| crystal | space group | system | lab value | theory | result |
|---|---|---|---|---|---|
| černýite (CdCu2S4Sn) | - | - | band gap = 1.29 eV (stannite, direct), band gap = 1.38 eV | GW (G₀W₀@HSE06) | calculated direct gap Eg^dir 1.33 eV; calculated band gap including spin-orbit coupling 1.31 eV; calculated minimum direct band gap with spin-orbit coupling 1.31 eV |
| monoclinic CsS8V4 | No. 5 | - | - | hybrid DFT (HSE06) | calculated direct gap Eg^dir 0.61 eV |
| monoclinic Cl8K2NpSn | No. 10 | - | - | hybrid DFT (HSE06) | calculated direct gap Eg^dir 1.96 eV |
| Tl2MnSiS4 | P-1 | - | - | hybrid DFT (HSE06) | calculated direct gap Eg^dir 2.90 eV; calculated band gap including spin-orbit coupling 2.61 eV |
| AgCuHgSnSe4 | I-4 | - | - | GW (G₀W₀@HSE06) | calculated direct gap Eg^dir 0.39 eV |
| orthorhombic NpSr2Te4 | No. 55 | - | - | r2SCAN+rVV10 | calculated direct gap Eg^dir 1.07 eV |
| tetragonal EuO4V | No. 141 | structure relaxed at the r²SCAN level | - | CAM-B3LYP | calculated direct gap Eg^dir 6.95 eV |
| triclinic F5K | No. 2 | - | - | DFT (r2SCAN) | calculated direct gap Eg^dir 2.68 eV |
| tetragonal CuLaOS | No. 129 | - | band gap = 3.1 eV (298 K), band gap = 3.1 eV (ZrCuSiAs type, direct) | GW (G₀W₀@r2SCAN) | calculated direct gap Eg^dir 3.09 eV; calculated band gap including spin-orbit coupling 3.09 eV; calculated minimum direct band gap with spin-orbit coupling 3.09 eV |
| monoclinic O3PbTi | No. 11 | - | - | hybrid DFT (HSE06) | calculated direct gap Eg^dir 4.07 eV |
| Ra2EuBiO6 | C2/m | - | - | DFT (r2SCAN) | calculated direct gap Eg^dir 0.58 eV; calculated band gap including spin-orbit coupling 0.40 eV |
| SrMg2FeH8 | P-3m1 | - | - | GW (G₀W₀@r2SCAN) | calculated direct gap Eg^dir 3.58 eV; calculated band gap including spin-orbit coupling 3.44 eV; calculated minimum direct band gap with spin-orbit coupling 3.57 eV |
| defect pyrochlore AgO3Sb | - | - | band gap = 2.3 eV (powder, spectroscopic ellipsometry) | MS2 | calculated direct gap Eg^dir 0.52 eV |
| CuP2 | P21/c | on the r2SCAN structure | - | G₀W₀@PBE | calculated direct gap Eg^dir 1.39 eV |
| orthorhombic Cu2S4SiZn | - | structure relaxed at the r²SCAN level | smallest direct gap = 3.48 eV (wurtz-stannite, single crystal, E parallel to c, extrapolated to 0 K, piezoreflectance) | G₀W₀@r2SCAN, plus r2SCAN's shift by spin-orbit coupling | calculated direct gap Eg^dir 2.76 eV |
| monoclinic H2O7Ti3 | No. 12 | geometry: r2SCAN-rVV10 | H2O7Ti3 (layered trititanate, C2/m): band gap = 3.65 eV (nanostructure, UV-vis diffuse reflectance) | G₀W₀@PBE | calculated direct gap Eg^dir 5.05 eV |
| monoclinic Bi5Ge2O12 | No. 12 | - | - | hybrid DFT (HSE06) | calculated direct gap Eg^dir 0.90 eV; calculated band gap including spin-orbit coupling 0.75 eV |
| Zn2Ge3O8 | P4332 | - | - | GW (G₀W₀@r2SCAN) | calculated direct gap Eg^dir 5.41 eV; calculated band gap including spin-orbit coupling 5.38 eV; calculated minimum direct band gap with spin-orbit coupling 5.41 eV |
| trigonal Ge3SeTe2 | No. 164 | - | - | GW (G₀W₀@HSE06) | calculated direct gap Eg^dir 0.46 eV |
| orthorhombic CuS3TlZr | No. 63 | - | - | GW (G₀W₀@r2SCAN) | calculated direct gap Eg^dir 1.64 eV; calculated band gap including spin-orbit coupling 1.62 eV; calculated minimum direct band gap with spin-orbit coupling 1.63 eV |
| CuCd2InS4 | I-42m | - | - | GW (G₀W₀@r2SCAN) | calculated direct gap Eg^dir 1.36 eV; calculated band gap including spin-orbit coupling 1.35 eV; calculated minimum direct band gap with spin-orbit coupling 1.35 eV |
| delafossite CuO2Rh | No. 166 | - | band gap = 1.9 eV (3-layer polytype, powder, absorption edge in diffuse reflectance) | GW (G₀W₀@r2SCAN) | calculated direct gap Eg^dir 2.30 eV; Z(VBM) 0.69; QP renormalization factor Z_CBM 0.73; calculated band gap including spin-orbit coupling 1.82 eV; calculated minimum direct band gap with spin-orbit coupling 2.30 eV |
| TlGaTe2 | I4/mcm | - | - | vdW-DF-cx | calculated direct gap Eg^dir 0.34 eV |
| Ag2HgSnSe3S | Cm | - | - | GW (G₀W₀@HSE06) | calculated direct gap Eg^dir 0.92 eV; calculated band gap including spin-orbit coupling 0.89 eV; calculated minimum direct band gap with spin-orbit coupling 0.91 eV |
| elpasolite Cl6Cs2NaPu | - | - | - | hybrid DFT (HSE06) | calculated direct gap Eg^dir 3.76 eV |
| BaCuTeF | P4/nmm | on the r2SCAN structure | band gap = 2.3 eV | G₀W₀@PBE | calculated direct gap Eg^dir 2.09 eV |
| BaCuSeF | P4/nmm | on the r2SCAN structure | band gap = 3.0 eV (P4/nmm, 298 K, bulk, undoped) | G₀W₀@r2SCAN | calculated direct gap Eg^dir 2.91 eV |
| ThOSe | P4/nmm | on the r2SCAN structure | band gap = 1.65 eV (single crystal, single-crystal optical absorption) | G₀W₀@HSE06 | calculated direct gap Eg^dir 2.18 eV |
| Tl3HSe2O8 | C2/m | - | - | hybrid DFT (HSE06) | calculated direct gap Eg^dir 4.98 eV |
| monoclinic CuGa3K2Se6 | No. 15 | geometry: r2SCAN-rVV10 | - | G₀W₀@r2SCAN, plus r2SCAN's shift by spin-orbit coupling | calculated direct gap Eg^dir 2.68 eV |
| trigonal AcO6RhSb | No. 163 | - | - | hybrid DFT (HSE06) | calculated direct gap Eg^dir 1.90 eV |
| tetragonal CuNaSe | No. 129 | - | - | GW (G₀W₀@r2SCAN) | calculated direct gap Eg^dir 1.44 eV; calculated band gap including spin-orbit coupling 1.39 eV; calculated minimum direct band gap with spin-orbit coupling 1.39 eV |